Calculated properties

[HSE06] orthorhombic MgAg₂GeO₄ in Pmn2₁, No. 31: calculated E_g = 2.2 eV
[strained cells' levels (r2SCAN, without spin-orbit coupling)] Cu2ZnSnS4 in I-4: deformation potential E_def of the valence band = 2.0 eV
[r2SCAN] B2 AlY: shear modulus μ = 38 GPa, Young's modulus of elasticity = 96 GPa
[r2SCAN+rVV10] tetragonal HgRh₂Th₂(2 0 1) surface in P4/mbm, No. 127: work function φ = 3.3 eV
[HSE06] orthorhombic gadolinium manganite: calculated E_g = 1.8 eV [experiment: band gap = 1.2 eV (UV-visible absorption)]
[r2SCAN] tetragonal MnZr₅Sb₂ in I4/mcm, No. 140: average volume per atom = 22 Å³/atom
[r2SCAN+rVV10] triclinic Tl₃SiTe₃ in P1̄, No. 2: bulk elastic modulus = 21 GPa
[derived from AMSET without the carriers' screening of phonons (r2SCAN's bands fitted to HSE06's, with spin-orbit coupling), and from the phonons' Boltzmann equation (r2SCAN+rVV10)] trigonal CuYTe₂ in P3m1, No. 156, temperature: 600, bands: hse06, carriers: electrons, doping: 19: n-type zT_max at 600 K with κ_lat extrapolated from 300 K = 0.779
[derived from Eliashberg theory (on r2SCAN's linear response, with PBEsol's spin-orbit correction)] C40 tantalum disilicide in P6₄22, No. 181: pair-breaking current density in the absence of defects = 2.25 MA/cm²
[r2SCAN] LiAg3 in I4/mmm: mass density = 8.28 g/cm^3, energy above the lowest-energy combination of other phases = -5 meV/atom, E_coh = 2.66 eV/atom, DOS at the Fermi level = 0.27 per eV per atom
[r2SCAN with independent particles and HSE06's gap, at 589 nm] Li5AsSe4Br2 in Amm2: optical birefringence at λ = 589 nm (provided ħω is below the direct bandgap) = 0.121, n at 589 nm (for ħω < direct E_g) = 2.37
[HSE06] monoclinic Rb₂TeS₄ in C2/m, No. 12: ΔH_f = -0.7 eV/atom
[Boltzmann equation in r2SCAN+U] Ni2Ge3O8 in R-3m, temperature: 300 (remark: without scattering by spins): r2SCAN+U direction-averaged lattice thermal conductivity κ_L at 300 K = 14.55 W m-1 K-1, κ_lat along the lowest-conductivity axis (T = 300 K, BTE, r²SCAN+U) = 7.97 W m-1 K-1, r2SCAN+U Boltzmann-transport phonon thermal conductivity anisotropy factor (highest/lowest direction) at T = 300 K = 2.24
[r2SCAN, Reuss's bound at 300 K] monoclinic Sn₃Al₂La₂ in C2/m, No. 12: r2SCAN Reuss-averaged bulk modulus at 300 K = 50.7 GPa
[HSE06] orthorhombic perovskite yttrium orthoscandate: calculated E_g = 6.3 eV [experiment: YScO3 (phase not stated): band gap = 5.8 eV (film, co-sputtered on Ge)]
[r2SCAN] orthorhombic Lu₂CaO₄ in Pnma, No. 62: mass density = 8.15 g/cm^3, energy above the lowest-energy combination of other phases = 35 meV/atom, E_coh = 6.76 eV/atom [experiment: density = 8.09 g/cm³ (CaFe2O4 type, single crystal, X-ray diffraction)]
[r2SCAN, from the optical spectrum] tetragonal Mn₂BiSrO₆ in I4mm, No. 107: ω_p,intra = 3.29 eV
[r2SCAN+U] tetragonal SnMnCdO₄ in P4₁22, No. 91, temperature: 300 (remark: without scattering by spins): maximum directional κ_L at 300 K from the r2SCAN+U phonon Boltzmann transport equation = 7.92 W m-1 K-1, directionally averaged isotopically pure lattice thermal conductivity κ_lat at 300 K from the Boltzmann transport equation with r²SCAN+U = 7.51 W m-1 K-1, κ_ph,a (300 K, r2SCAN+U BTE) = 7.21 W m-1 K-1, b-axis κ_L at 300 K from the phonon BTE with r2SCAN+U = 7.21 W m-1 K-1, c-axis lattice thermal conductivity at 300 K from the Boltzmann transport equation with r2SCAN+U = 7.92 W m-1 K-1
[r2SCAN] cubic RhSi₂ in Fm3̄m, No. 225: average volume per atom = 15 Å³/atom
[Boltzmann equation in r2SCAN] orthorhombic UCa₂SrN₄ in Fmm2, No. 42: relative coherence contribution to the lattice thermal conductivity at 300 K (BTE, r2SCAN) = 4.17 %, ratio of κ_L in the most conductive direction to that in the least conductive at 300 K (Boltzmann transport, r²SCAN) = 1.31, lattice contribution to the thermal conductivity along the least conducting axis at 300 K, calculated by solving the BTE with the r²SCAN functional = 5.87 W m-1 K-1, mean relative phonon linewidth at 300 K (BTE, r2SCAN) = 2.38 %, directionally averaged lattice contribution to the thermal conductivity at 300 K (DFT, r2SCAN) = 6.53 W m-1 K-1
[HSE06] Sm3AuO6 in P-1: mass density = 8.57 g/cm^3, energy above the lowest-energy combination of other phases = -11 meV/atom
[r2SCAN+rVV10] monoclinic In₄BaTe₇ in Pc, No. 7: shear modulus μ = 10 GPa, Young's modulus of elasticity = 26 GPa
[r2SCAN] β-niobium subnitride: r2SCAN resistivity of a square wire of width 8 nm at 300 K, including any spin-orbit correction = 38.2 micro-ohm cm, electron transport relaxation time τ_tr at 300 K (Drude model, r2SCAN, incl. any SOC correction) = 9.9 fs, electron-phonon resistivity at 77 K in the Ziman approximation = 4.22 micro-ohm cm, bare plasma frequency from the r2SCAN functional, after any correction for spin-orbit effects = 3.89 eV, phonon-limited TCR at 300 K (r2SCAN, including any SOC correction) = 0.385 % per K, resistivity anisotropy ρ_max/ρ_min (r2SCAN, with any spin-orbit correction) = 1.34
[r2SCAN] monoclinic Be₂ZnSe₃ in Cc, No. 9: largest eigenvalue of κ_lat (r2SCAN, phonon BTE, T = 300 K) = 20.40 W m-1 K-1